tetragonal Nb₄GaSb₂ (I4/mcm), (101) surface plane, 8.9 Å film | HSE | calculated band gap: 0.00 eV
orthorhombic NiGe, (110) surface plane, 7.2 Å film | GGA-PBEsol | calculated band gap: 0.00 eV
tetragonal Ti₂NbCN₂ (I4/mmm) | r²SCAN | calculated band gap: 0.00 eV
hexagonal Ti₂Al (P6̄2m), (101̄0) surface plane, 13.0 Å film | r²SCAN+D3(BJ)-ATM | calculated band gap: 0.00 eV
monoclinic ZrVS₄ (Pc), (010) surface plane, 18.1 Å film | HSE | calculated band gap: 0.50 eV
CsCl-type TmAu | WC | calculated band gap: 0.00 eV
Al2PN (Cm), (010) surface, 10.4 Å film | HSE06@PBE | calculated band gap: 3.32 eV
monoclinic WSeS (C2/m) | HSE06+D3(BJ) | calculated band gap: 1.51 eV; vs experiment: WSeS (P3m1): optical gap 1.89 eV (film, 1 layer, 4 K, reflectance contrast and photoluminescence)
orthorhombic Ba₅RhAu₂ (Pbam), (010) surface plane, 13.4 Å film | HSE | calculated band gap: 0.00 eV
MoRu6 (C2/m), (100) surface, 8.4 Å film | r²SCAN+SOC | calculated band gap: 0.00 eV
rhombohedral Ti₂CAs (R3̄m), (112̄0) surface plane, 4.8 Å film | r²SCAN+SOC | calculated band gap: 0.00 eV
Y3Ir2AgIn3 (P-62m) | r²SCAN | calculated band gap: 0.00 eV